Calculated properties

[GW (G0W0@PBE)] wurtzite magnesium telluride, +4.5% biaxial strain in the (10-10) plane: calculated minimum direct band gap = 3.136 eV [expt.: unstrained MgTe (β, wurtzite, P63mc): band gap = 3.49 eV (direct)]
[HSE06 hybrid DFT] BaSrTi2O6 (space group Amm2), -4.5% uniaxial strain along [001]: calculated minimum direct band gap = 3.227 eV [expt.: BaSrTi2O6 (alloy, Pm-3m): smallest direct gap = 3.96 eV (film, optical transmittance)]
[GW (G0W0@PBE)] ordered Ge₀.₅Si₀.₅O₂ (space group Cmmm), on the lattice of SnSiO4: calculated minimum direct band gap = 2.635 eV
[HSE03] layered LiCoO2 (space group R-3m): calculated minimum direct band gap = 4.007 eV
[PBE0@PBE] Zn₃SSe₂ (space group Imm2): calculated minimum direct band gap = 3.333 eV
[r²SCANh] In6Se7 (space group P21/m), +1.6% biaxial strain in the (001) plane (remark: doubtful): calculated minimum direct band gap = 0.768 eV [expt.: unstrained In6Se7 (P21/m): smallest direct gap = 0.77 eV (300 K, microthermoreflectance)]
[DFT (PBEsol)] antifluorite dipotassium monoxide, +0.8% uniaxial strain along [111]: calculated minimum direct band gap = 2.364 eV
[r2SCAN meta-GGA] GaAl₂AsSb₂ (space group P3m1), -2.25% biaxial strain in the (0001) plane: calculated minimum direct band gap = 0.771 eV
[PBE+D3(BJ)] barium zinc oxysulfide (BaZnOS) (space group Cmcm), +3.6% biaxial strain in the (100) plane, other dimensions held: calculated minimum direct band gap = 2.264 eV
[WC] lithium cadmium niobium oxide Li₂CdNb₂O₇ (space group I4/mmm), on the lattice of Li2SrNb2O7: calculated minimum direct band gap = 2.092 eV
[HSE06 hybrid DFT] lead zinc iodide PbZnI₄ (space group R3̄m): calculated minimum direct band gap = 2.884 eV
[HSE06@PBE] ordered Hg₀.₂₅Mg₀.₇₅S₀.₅Se₀.₅ (space group P3m1), -3% biaxial strain in the (11-20) plane: calculated minimum direct band gap = 2.037 eV